Calculated properties

r2SCAN+rVV10 gives Pb3TeO4I2 in Amm2 a ΔE_f of -1.27 eV atom⁻¹. PBEsol gives a (010)-oriented film of Pt2B (about 8 Å thick, with palladium in place of the outermost platinum) (remark: doubtful) a mean density of states in a window of roughly ±0.2 eV centred on E_F of 0.341 states/eV per atom. r2SCAN predicts that the PtGeTe (001) surface in P213 (15.6 Å slab) has a surface energy of 0.84 J/m². r2SCAN gives Ga3Ni4Y2Si in P-4m2 a mean density of states in a window of roughly ±0.4 eV centred on E_F of 0.591 states/eV per atom. HSE06 gives Al2Ga2Ba2Se5S3 in P1 a computed bandgap of 3.18 eV. r2SCAN gives the Sn_B defect in Be2BO3F in R-3c (1 out of 6) a total magnetic moment per cell of 1 μB. r2SCAN gives Zn substituting for Al in Mo5RuAl2 in P-4m2 (1 in 8) a lattice parameter along the a axis of 4.910 Å, a cell length c of 4.937 Å, an average distance from the dopant site to its 12 nearest neighbors of 2.746 Å and a volumetric strain based on volume per atom of -0.228 %. PET-OMAD-S (machine-learned potential) predicts that Nb3B4 in Immm has a volume per atom of 10.3 Å³/atom. Experiment gives it a volume of 10.97 Å³/atom (diffraction). r2SCAN predicts that the Hf_Ti defect in Ti6N in C2/m (1 out of 24) has a substitution energy of 0.21 eV. r2SCAN predicts that the Au3Co2Ti3 (10-10) surface in P-62m (5.9 Å slab) has a mean density of states in a window of roughly ±0.2 eV centred on E_F of 0.909 states/eV per atom. GAM gives the Ti_La^0 defect in TiYLaO5 in P1 (simulation box of 32 atoms) a total magnetic moment per cell of 1 μB and a maximum site-projected spin moment of 0.670 μB. r2SCAN gives In5GaP3Sb3 in Pmm2 a G_VRH of 29.63 GPa, an aggregate Young's modulus Y (VRH) of 75.43 GPa, a Poisson's ratio from the Hill-averaged bulk and shear moduli of 0.273, a theoretical Vickers hardness (H_v, empirical model) of 4.474 GPa, a v_L (polycrystal) of 4.261 km/s and a transverse wave speed c_T in a polycrystalline solid of 2.381 km/s. PET-OMat-S (machine-learned potential) gives Al3IrTa2 in P63/mmc (remark: without LO-TO splitting) a highest phonon wavenumber at q = 0 (without LO–TO splitting) of 521 cm⁻¹. r2SCAN+rVV10 gives Sn6Ni4Y in I-42m a volume per atom of 19.1 Å³/atom. SG4 gives the V_Cu^0 defect in CuAg7 in P4/mmm (simulation box of 32 atoms) a mean density of states in a window of roughly ±0.4 eV centred on E_F of 0.288 states/eV per atom. LDA gives the Fe_Mg defect in Cu2MgO3 in Pmmn (1 out of 8) an electron spin polarization in an energy window around E_F of -5.76 %, a total magnetic moment per cell of 3.881 μB and a maximum site-projected spin moment of 3.629 μB.